DFT results

- rhombohedral NiCoSi4 (R-3m, No. 166): LAK theoretical band-gap energy 0.00 eV
- tetragonal Sn3ZrO6 (P4/mmm, No. 123): DFT-PBE theoretical band-gap energy 1.79 eV
- orthorhombic Sn2ScAuO6 (Pmm2, No. 25), at 7.5 GPa: GW (G0W0 from PBE) theoretical band-gap energy 1.12 eV
- tetragonal Al3P2As (I-4m2, No. 119): HSE06@PBE theoretical band-gap energy 2.16 eV
- orthorhombic SnIn3Ag3Sb (Pmm2, No. 25), -1.2% uniaxial strain along [010]: vdW-DF-cx theoretical band-gap energy 0.00 eV
- monoclinic ordered InSe0.25S0.75 (Pm, No. 6), +3.6% shear strain between [001] and [010]: HSE03 (remark: doubtful: the k-points may have missed a band edge, or a crossing of bands) theoretical band-gap energy 1.36 eV
- InAl2PAs2 (I-4m2), at 2 GPa: PW91 theoretical band-gap energy 1.19 eV
- tetragonal SnHf3O8 (P-4m2, No. 115): GW (G0W0 from PBE) theoretical band-gap energy 4.00 eV
- Ba2ScSbO6 (P4/mmm), P4/mmm order with 67% unlike pairs: r²SCAN0 theoretical band-gap energy 5.05 eV; vs observed: Ba2ScSbO6 (Fm-3m): band gap = 4.2 eV (powder, diffuse reflectance)
- rhombohedral HfCdO3 (R32, No. 155): HSE06@PBE theoretical band-gap energy 3.76 eV
- rhombohedral ordered Sn0.2Ge0.8S0.4Se0.6 (R3m, No. 160), +2% biaxial strain in the (10-10) plane, other dimensions held: DFT (LDA) theoretical band-gap energy 0.17 eV
- tetragonal ordered Ca0.5Sr0.5O2 (I422, No. 97), -1.5% uniaxial strain along [001]: DFT-PBEsol theoretical band-gap energy 2.66 eV
- wurtzite GaAs (P6_3mc, No. 186): GW (G0W0 from LDA) theoretical band-gap energy 0.96 eV; vs observed: GaAs (phase not stated): band gap = 1.4 eV (n+ layer, rounded value)
- rhombohedral PbBi2NiO6 (R3, No. 146): DFT-PBEsol theoretical band-gap energy 0.36 eV
- tetragonal NiLaBN (P4/nmm, No. 129), +1.6% biaxial strain in the (110) plane: DFT-PBEsol theoretical band-gap energy 0.00 eV; vs observed: unstrained NiLaBN (P4/nmm): band gap = 0 eV (a metal, no gap)
- monoclinic Bi3AgNa2S6 (C2/m, No. 12), -1% biaxial strain in the (001) plane: hybrid DFT (HSE06) (remark: doubtful: the step to a band edge, which was taken from another method's bands, may not hold here) theoretical band-gap energy 1.56 eV
- InGaSTe2, sheet: HSEsol theoretical band-gap energy 0.00 eV
- 2H-AlAgO2, +1% biaxial strain in the (0001) plane: GW (G0W0 from PBEsol) theoretical band-gap energy 2.77 eV; vs observed: unstrained AlAgO2 (orthorhombic β, Pna21): band gap = 2.95 eV
- trigonal SnMgAs2 (P3m1, No. 156): PBE+D3 theoretical band-gap energy 0.00 eV
- AlInGa2S6 (R3), +3% uniaxial strain along [11-20]: DFT (r2SCAN) theoretical band-gap energy 1.54 eV
- trigonal GeBi2Sb2Te7 (P3m1, No. 156), +3% biaxial strain in the (0001) plane: GW (G0W0 from PBEsol) (remark: doubtful: the step to a band edge, which was taken from another method's bands, may not hold here) theoretical band-gap energy 0.27 eV
- orthorhombic Ag3As (Pmm2, No. 25), +2% biaxial strain in the (001) plane: SCAN theoretical band-gap energy 0.00 eV
- tetragonal PtRh (P4/mmm, No. 123), -1.6% biaxial strain in the (110) plane: PBEsol+SOC theoretical band-gap energy 0.00 eV
- Mg2Hg4S5Se (P3m1): DFT-PBE (remark: doubtful: the gap is so narrow that the bands may be crossed or inverted) theoretical band-gap energy 0.14 eV
- PdS2, sheet: HSE06@PBE theoretical band-gap energy 2.06 eV
- trigonal AlGa3N3P (P3m1, No. 156), -0.75% biaxial strain in the (0001) plane: r²SCAN+D3(BJ) theoretical band-gap energy 0.00 eV
- tetragonal VY2PO8 (I-4m2, No. 119): B3LYP theoretical band-gap energy 4.87 eV
- hexagonal InPd2La (P6_3/mmc, No. 194): MS2 theoretical band-gap energy 0.00 eV
- monoclinic Li2N2S3O3 (C2, No. 5), +2% uniaxial strain along [100]: DFT (r2SCAN) theoretical band-gap energy 0.94 eV
- trigonal FeMoP2 (P-3m1, No. 164): DFT (r2SCAN) theoretical band-gap energy 0.00 eV
- rhombohedral Al2YLaO6 (R32, No. 155): HSE06@PBE theoretical band-gap energy 6.68 eV
- W2SSe3 (P-3m1), P-3m1 order with 5% unlike pairs: WC theoretical band-gap energy 0.53 eV